Mg(H2SO4)2(HSO4)2 (P21/c): theory against experiment

Volume: calculated: r2SCAN+rVV10 10.59 Å³/atom | measured: 11.04 Å³/atom (diffraction)